{"formula": "Mg5ZnSSe5", "sg": "Pm", "xc": "PET-OMat-S (machine-learned potential)", "volume [Å³ per atom]": 25.7}
{"formula": "Sr2ZnMoO6", "sg": "Fm-3m", "case": "+1.5% biaxial strain in the (110) plane", "xc": "DFT-PBEsol", "energy relative to the unstrained cell [meV/atom]": 4.080, "mean in-plane stress, positive in tension [GPa]": 3.667}
{"formula": "TaNbO4", "sg": "Cmmm", "xc": "DFT (LDA)", "density of states within about 0.2 eV of the Fermi level [states/eV per atom]": 0.462}
{"formula": "VWS2Se2", "sg": "P-6m2", "case": "on the lattice of TaWS2Se2", "xc": "PBE+D3(BJ)", "mean distance to the nearest neighbour [Å]": 2.460, "mean distance from the V site to its 6 nearest neighbours [Å]": 2.483}
{"formula": "SnGeTe₂", "sg": "Cm", "case": "+0.75% (001) biaxial strain", "xc": "PBE0", "theoretical smallest direct gap [eV]": 1.121}
{"formula": "AlTa₃Co₈", "sg": "P3m1", "xc": "DFT (LDA)", "remark": "doubtful", "magnetic moment [μB per atom]": 0.04}
{"formula": "Mg2SiO4", "sg": "P-3m1", "case": "started as C2/m", "xc": "SevenNet-l3i5 (machine-learned potential)", "volume [Å³ per atom]": 11.2, "observed": "Mg2SiO4 (Pnma): volume 10.34 Å³/atom (diffraction)"}
{"formula": "LuYGa2O6", "sg": "P4/mmm", "xc": "SevenNet-0 (machine-learned potential)", "formation energy [eV per atom]": -2.42}
{"formula": "In₂AlNAs₂", "sg": "Cm", "xc": "PET-OMAD-S (machine-learned potential)", "bulk modulus [GPa]": 76}
{"formula": "TiNb2TaO8", "sg": "Pm", "case": "+3.6% biaxial strain in the (010) plane", "xc": "DFT-PBE", "longest distance from O to its first shell of neighbours [Å]": 2.489, "strain normal to the (010) plane [%]": -2.027}
{"formula": "β-NaS", "case": "+1.5% (112̄0) biaxial strain", "xc": "DFT-PBE", "theoretical band gap [eV]": 1.22}
{"formula": "Sc₂In₂AlN₅", "sg": "R3m", "case": "+2.4% (0001) biaxial strain", "xc": "DFT-PBEsol", "lattice constant a [Å]": 3.237, "lattice constant c [Å]": 38.22, "density [g/cm³]": 5.983, "mean distance to the nearest neighbour [Å]": 2.240, "shortest distance from In to its first shell of neighbours [Å]": 2.304, "longest distance from In to its first shell of neighbours [Å]": 2.348}
{"formula": "CdS", "sg": "P6₃mc", "case": "at 1.5 GPa", "xc": "RPBE", "volume [Å³ per atom]": 26.4, "observed": "CdS (F-43m) at ambient pressure: volume 24.81 Å³/atom (diffraction)"}
{"formula": "TiMo₂ReS₈", "sg": "P3m1", "xc": "r2SCAN+rVV10", "magnetic moment [μB per atom]": 0.07}
{"formula": "AlPO₄", "sg": "I4̄", "xc": "PET-OMAD-S (machine-learned potential)", "elastic constant C44 [GPa]": 19.04, "Poisson's ratio (Hill average)": 0.080, "longitudinal speed of sound in a polycrystal [km/s]": 4.774, "transverse speed of sound in a polycrystal [km/s]": 3.226, "elastic Debye temperature [K]": 417.8, "observed": "AlPO4 (α-quartz type, P3121): Poisson's ratio 0.09 (298 K, Hill average from single-crystal constants, ultrasonic pulse), longitudinal speed of sound 5.29 km/s (298 K, Hill average from single-crystal constants, ultrasonic pulse), transverse speed of sound 3.55 km/s (298 K, Hill average from single-crystal constants, ultrasonic pulse), Debye temperature 492.5 K (298 K, from elastic constants, ultrasonic pulse)"}
{"formula": "WMoS₄", "sg": "P3̄m1", "case": "-0.5% (0001) biaxial strain", "xc": "SevenNet-0+D3(BJ) (machine-learned potential)", "volume [Å³ per atom]": 17.0}